Computed values

Calculations on GeTeF6 in R-3, #148 (under an applied pressure of 5 GPa) with PBEsol yield a me* of 0.85 m₀. With r2SCAN, we obtain for C3Si in Pmma a ρ of 3.317 g/cm^3, a ⟨dNN⟩ of 1.694 Å, an a-axis length of 2.805 Å, a cell length b of 2.817 Å, a c lattice constant of 8.124 Å and a mean distance d_avg of the 4 nearest atoms from the C site of 1.709 Å. With r2SCAN, we obtain for Zr2HgGa in P4/mmm, #123 a formation enthalpy of -0.43 eV per atom. With PBEsol, we obtain for Mn2Ru5RhGa4 in Cm, #8 (biaxially strained by +2% in the (010) plane) (remark: not the ground state) an a-axis length of 8.567 Å, a cell length b of 5.871 Å, a c lattice constant of 6.754 Å, a ρ of 10.28 g/cm^3, a ⟨dNN⟩ of 2.555 Å and a shortest Ru–X distance (X in the first shell) of 2.533 Å. With HSE06, we obtain for PbCd2ZnSe4 in Cm (-0.8% biaxial strain in the (010) plane) a computed energy band gap of 0.97 eV. Calculations on MoPt3 in R-3m with r2SCAN yield a mean atomic volume of 15.3 Å^3/atom. Calculations on TaF3Br in C2/m, #12 with SevenNet-0+D3(BJ) (machine-learned potential) (remark: doubtful: it relaxed to a cell whose proportions differ from the given one's by over 8%) yield a mean atomic volume of 20.2 Å^3/atom. Calculations on RuCu5 in P4/mmm, #123 with PET-OMAD-S (machine-learned potential) yield a second-order elastic constant C44 of 88.90 GPa, a Poisson's ratio (Voigt–Reuss–Hill average) of 0.359, a polycrystalline P-wave velocity of 4.991 km/s, a polycrystalline transverse sound velocity of 2.341 km/s and a Debye temperature ΘD from the average sound velocity of 345.0 K. With r2SCAN, we obtain for TiV5Cr2 in I4/mmm, #139 (using the TiV5W2 cell parameters) (remark: doubtful) a magnetization M of 0.18 μB/atom. With evGW0@PBEsol, we obtain for tin(II) bromide in P4_2/mnm, #136 a computed minimum vertical band gap of 2.649 eV. In the lab, SnBr2 (Pnma) shows a band gap of 3.4 eV (powder, 300 K, diffuse reflectance). Calculations on SrH2F4 in Fddd with PET-MAD-S 1.6 (machine-learned potential) yield a mean atomic volume of 12.4 Å^3/atom. With GW (G0W0 from r2SCAN), we obtain for Sr3Sc2O6 in I4/mmm, #139 (shear strain of +2.25% between the [100] and [001] directions) a computed energy band gap of 4.07 eV. With r2SCAN+D3(BJ), we obtain for WMo2S2Te4 in P3m1, #156 an a-axis length of 3.392 Å, a c lattice constant of 21.02 Å, a ρ of 7.531 g/cm^3 and a ⟨dNN⟩ of 2.618 Å. Calculations on SeTe in C2/m, #12 (biaxially strained by +1% in the (001) plane) with r2SCAN+D3(BJ) yield a DOS within ~0.2 eV of EF of 0.287 states/eV per atom, an avg. Fermi velocity vF of 7.921 10⁵ m/s, an energy relative to the unstrained structure of 1.144 meV atom⁻¹ and an average of the two in-plane principal stresses (tension taken as positive) of 0.571 GPa. With r2SCAN, we obtain for La6CuAuAl6Si4 in P-62m, #189 an a-axis length of 7.259 Å, a c lattice constant of 8.830 Å, a ρ of 5.637 g/cm^3 and a ⟨dNN⟩ of 2.851 Å. With LDA, we obtain for silicon tetrafluoride in C2/c, #15 (using the GeF4 cell parameters) (remark: doubtful) a direction-averaged hole mass mh (harmonic mean) of 7.010 m₀. With PBEsol, we obtain for rhenium ditelluride in Pa-3, #205 (remark: doubtful: it includes the strain energy of another functional's geometry) a total energy per atom referenced to the 2H (trigonal prismatic) polymorph of -5.30 meV atom⁻¹. Calculations on GdLi2Au3 in P4/mmm, #123 with SevenNet-l3i5 (machine-learned potential) yield a formation enthalpy of -0.64 eV per atom. Calculations on C6H3F3 in C2/c, #15 (under an applied pressure of 4.5 GPa) with r2SCAN+D4 yield a computed energy band gap of 4.47 eV. With PBEsol, we obtain for Ca2PtAu in Amm2 a lowest zone-centre optic mode frequency (negative when imaginary) of 67.35 1/cm. Calculations on MnSnPb in Ima2, #46 with HSE06 yield a computed energy band gap of 0.00 eV. With r2SCAN, we obtain for Lu3S4 in C2/m, #12 a ρ of 6.888 g/cm^3, a ⟨dNN⟩ of 2.653 Å, an a-axis length of 12.62 Å, a cell length b of 3.823 Å, a c lattice constant of 6.658 Å and an angle between the a and c axes of the conventional cell of 101.4 deg. Calculations on Rh4NiPdZn6 in I4/mmm, #139 with LDA (remark: doubtful: it includes the strain energy of another functional's geometry) yield a formation enthalpy of -0.39 eV per atom. With HSE06, we obtain for Ga2Al8P4Sb5As in C2, #5 a computed minimum vertical band gap of 1.406 eV.